Computed values

Within DFT-r2SCAN, the (107) surface of Nb5V2 in I4/mmm is found to have a work function Φ of 4.49 eV.

HfPtAl in P-62c was studied in r2SCAN, with faces that a learned potential relaxed and DFT didn't, where its E<sub>form</sub> of a 5 nm particle from MLFF-relaxed slabs not re-relaxed in DFT equals -0.812 eV atom⁻¹.

Within r2SCAN+rVV10, the RbYBr<sub>4</sub> (33-1) surface in C2/c is found to have a surface energy of 0.17 J m-2.

Within DFT-r2SCAN, AgMg<sub>2</sub>AlSe<sub>4</sub> in I-42m is found to have a mass per unit volume of 4.07 g/cm^3, a formation energy with respect to competing phases of -1 meV/atom and a cohesive energy E<sub>c</sub> of 3.61 eV atom⁻¹.

YZr4N6 in Cmcm was studied in r2SCAN+rVV10, where its mass per unit volume equals 6.40 g/cm^3, its formation energy with respect to competing phases equals -21 meV/atom, its cohesive energy E<sub>c</sub> equals 7.18 eV atom⁻¹ and its DOS(E<sub>F</sub>) equals 0.11 per eV per atom.

orthorhombic PtSi in Pnma was studied in DFT (LDA), where its volume equals 14.7 Å³ per atom. In the lab, it shows a volume of 14.95 Å³/atom (diffraction).

VCrIr<sub>2</sub> in P4/mmm was studied in DFT-r2SCAN, where its mass per unit volume equals 14.86 g/cm^3, its formation energy with respect to competing phases equals 18 meV/atom, its cohesive energy E<sub>c</sub> equals 6.01 eV atom⁻¹ and its DOS(E<sub>F</sub>) equals 0.62 per eV per atom.

Sr<sub>6</sub>CaHf(BO<sub>3</sub>)<sub>6</sub> in R-3 was studied in DFT-r2SCAN, where its volume equals 12.7 Å³ per atom.

Within r2SCAN+rVV10, the (102) surface of CuBS2 in I-42d is found to have a surface energy of 0.67 J m-2.

Within r2SCAN+rVV10, the Bi<sub>3</sub>SbTe<sub>6</sub> (20-3) surface in P2<sub>1</sub>/m (remark: may be polar) is found to have a surface energy of 0.26 J m-2.

Within DFT-PBEsol, Ti<sub>5</sub>N<sub>2</sub> in C2/c is found to have a mass per unit volume of 4.94 g/cm^3, a formation energy with respect to competing phases of 32 meV/atom and a DOS(E<sub>F</sub>) of 0.57 per eV per atom.

Within DFT-r2SCAN, the Ti<sub>6</sub>Pd<sub>7</sub>Al<sub>16</sub> (100) surface in Fm-3m is found to have a surface energy of 1.77 J m-2.